DFT results

γ-InSe (R3m), +1.5% shear strain between [1-100] and [0001]
functional: PBEsol+D3
remark: without LO-TO splitting
highest-frequency Γ mode without LO–TO splitting: 234 cm^-1
lab value: unstrained InSe (gamma (layered), R3m): highest zone-centre phonon = 227 cm⁻¹ (Raman)

Fe$_2$LaCaC$_2$ (Imma)
functional: LDA
mean atomic volume: 15.7 Å³/atom

Lu$_3$MgO (Pm$\bar{3}$m)
functional: r2SCAN
bulk modulus: 81 GPa

ordered Ba$_{0.5}$Ca$_{0.5}$WO$_4$ (I$\bar{4}$)
functional: PBEsol
transverse acoustic velocity v$_T$ in polycrystalline form: 2.040 km/s
Θ$_D$ (elastic): 278.4 K

SnGe2S5Te (P1)
functional: optB86b-vdW
calculated minimum direct band gap: 0.463 eV

ordered Zn$_2$AsI$_{0.5}$Br$_{0.5}$ (I$\bar{4}$), biaxially strained by -1.6% in the (100) plane
functional: HSE06
calculated electronic band gap: 2.20 eV

Pb$_2$FrF$_5$ (I4/mmm)
functional: r2SCAN
mean atomic volume: 19.9 Å³/atom

oxygen (P4$_2$/mnm), under 1.5 GPa
functional: HSE06+D3
remark: without LO-TO splitting
highest-frequency Γ mode without LO–TO splitting: 1743 cm^-1

SnGa$_2$Ni$_2$ (P$\bar{3}$m1)
functional: PET-OMat-S (machine-learned potential)
mean atomic volume: 15.7 Å³/atom

CuRhMoW (Pmmm)
functional: PBEsol
mean atomic volume: 13.9 Å³/atom

Mg2Cd3Se5 (R-3m)
functional: PBEsol
mean atomic volume: 21.6 Å³/atom

ordered In$_{1.5}$Ga$_{0.5}$S$_2$Te (Cm)
functional: r2SCAN
minimum optical phonon frequency ω$_{min}$ at the Γ point (imaginary modes negative): 13.11 cm^-1